First-principles data

| crystal | space group | case | expt. | method | remark | result |
|---|---|---|---|---|---|---|
| (001)-oriented NiAl5 surface | P2/m, No. 10 | 6.5 Å film | - | r²SCAN | doubtful | density of states within about 0.2 eV of the Fermi level 0.456 states/eV per atom |
| (001)-oriented tetragonal WSi2 surface | - | 3.9 Å film | - | WC | doubtful: it includes the strain energy of another functional's geometry | surface energy 2.59 J/m² |
| HfGeSi4N8 | Pm, No. 6 | - | - | PBE | doubtful: it includes the strain energy of another functional's geometry | formation energy -0.87 eV per atom |
| Heusler TiRu2Al | Fm-3m, No. 225 | - | - | r²SCAN | doubtful | density of states within about 0.4 eV of the Fermi level 0.711 states/eV per atom |
| (10-10)-oriented hexagonal close-packed Ir surface | - | 11.9 Å film | - | PBE | - | surface energy 2.29 J/m² |
| La5Bi3 | P6_3/mcm, No. 193 | - | - | PBEsol | doubtful | density of states within about 0.4 eV of the Fermi level 1.009 states/eV per atom |
| (010)-oriented Sc3InAlN5 surface | Cm, No. 8 | 6.7 Å film | - | PBEsol | - | ionization potential 4.14 eV |
| β-quartz GeO2 | P6222 | - | GeO2 (phase not stated): formation enthalpy = -580 kJ/mol (298 K) | PBE+D3 | - | formation energy -1.43 eV per atom |
| (100)-oriented Sr2HfZrO6 surface | I4/m, No. 87 | 8.6 Å film | - | PBEsol | - | electron affinity 2.24 eV |
| SnGe2SeTe2 | P3m1, No. 156 | point defect Ga_Ge (3-fold site), 1 in 8 | - | r²SCAN | - | substitution energy -0.23 eV |
| HfZrTi2Si8 | C222, No. 21 | point defect Zr_Si^0 (next to 2 Hf, 5 Si, 2 Ti and 1 Zr), 36-atom cell | - | PBEsol | - | density of states within about 0.4 eV of the Fermi level 0.406 states/eV per atom |
| β-NaS | - | point defect Br_S, 1 in 16 | - | r²SCAN | doubtful: it includes the strain energy of another functional's geometry | substitution energy -0.45 eV |
| C54 TiSi2 | Fddd | (001) surface, 8.6 Å film | - | PET-MAD-S 1.6 (machine-learned potential) | - | surface energy 1.95 J/m² |
| zinc-blende GaP | F-43m | (110) surface, 5.8 Å film | bulk GaP (zincblende, F-43m): smallest direct gap = 2.78 eV (300 K) | PBE0@PBE | - | theoretical smallest direct gap 2.225 eV |
| (100)-oriented TiNbO4 surface | Cmmm, No. 65 | 16.6 Å film | - | PBE | - | theoretical band gap 0.00 eV |
| (100)-oriented TiVO4 surface | I-4m2, No. 119 | 3.8 Å film | - | PBE | - | net magnetic moment 0.14 μB per atom |
| W3GeSi5 | Cm, No. 8 | point defect Va_Si^0 (site 1 of 5), 27-atom cell | - | PBE | - | mean outward shift of the defect site's first shell of neighbours -0.025 Å; largest shift of a host atom 0.125 Å |
| (11-20)-oriented ZnSiSe3 surface | R3c, No. 161 | 12.9 Å film | - | MACE-MPA-0 (machine-learned potential) | doubtful: the cells may differ in a second way, such as a distortion that only some of them made, so their differences needn't come from the stated change | surface energy -0.76 J/m² |
| HfTaS2Te2 | P2/m, No. 10 | - | - | rev-vdW-DF2 | - | formation energy -0.99 eV per atom |
| MnNiCl2Br2 | C2/m | sheet, 1 layer | - | rVV10 | - | ionization potential 5.94 eV |
| (110)-oriented NiSi surface | Pmmn, No. 59 | 8.9 Å film | - | rSCAN | doubtful: it includes the strain energy of another functional's geometry | surface energy 1.03 J/m² |
| wurtzite BeSe | P63mc | (11-20) surface, 11.0 Å film | bulk BeSe (zincblende, F-43m): smallest direct gap = 5.5 eV (direct gap at zone centre) | HSE03 | - | theoretical smallest direct gap 3.815 eV |
| (010)-oriented o-ZrRuP surface | - | 5.8 Å film | bulk ZrRuP (C37, Pnma): band gap = 0 eV (a metal, no gap) | vdW-DF-C09 | - | theoretical band gap 0.00 eV |
| TaAs2 | C2/m, No. 12 | - | a = 9.329, b = 3.385, c = 7.753 Å (powder XRD, on the paper's own axes), density = 10.34 g/cm³ (NbAs2 type, X-ray density, X-ray diffraction) | PBEsol | - | lattice constant a 9.347 Å; lattice constant b 3.374 Å; lattice constant c 7.752 Å; density 10.35 g/cm³; mean distance to the nearest neighbour 2.596 Å; β of the conventional cell 119.7 ° |